First-principles data

crystal & symmetry & method & remark & energy of formation [eV/atom] & lab value \\
\hline
MnFeAu2 & Pmmm & PET-OMat-S (machine-learned potential) & doubtful: it relaxed to a cell whose proportions differ from the given one's by over 8% & 0.08 & - \\
Sr2TiSnO6 & Pmm2 & PBE & - & -2.66 & - \\
NbVC2 & R-3m & PET-OMat-S (machine-learned potential) & - & -0.45 & - \\
Mg3SSeTe & P3m1 & PW91 & doubtful: it includes the strain energy of another functional's geometry & -1.18 & - \\
Co3Au3Sn2 & Pmm2 & PBE & doubtful: it includes the strain energy of another functional's geometry & 0.21 & - \\
CuSn & R-3m & PBEsol & - & 0.11 & - \\
YTaO4 & P-4m2 & SevenNet-0 (machine-learned potential) & - & -3.06 & YTaO4 (M' monoclinic, P2/c): formation enthalpy = -2067 kJ/mol, or -3.571 eV/atom (powder, 298 K, oxide melt solution calorimetry with literature oxide enthalpies) \\
ordered Ta0.8Nb0.2C & R-3m & WC & doubtful: it includes the strain energy of another functional's geometry & -0.72 & - \\
RuCuCo & P3m1 & MACE-MPA-0 (machine-learned potential) & - & 0.21 & - \\
NdFeP3 & Pbcm & PBE & - & -0.77 & - \\
MnFe2PtCo8 & Pmm2 & PBEsol & - & 0.02 & - \\
NdAuPb & P63mc & PBEsol & - & -0.65 & - \\
ordered PbS0.2Te0.8 & I4/mmm & r2SCAN & - & -0.52 & - \\
Ta2SiGe & Pmmm & PET-OMAD-S (machine-learned potential) & - & -0.20 & - \\
YCuF2Cl2 & P4mm & r2SCAN+rVV10 & - & -2.60 & - \\
Ba2TaIrO6 & P4/mmm & PBEsol & - & -2.45 & - \\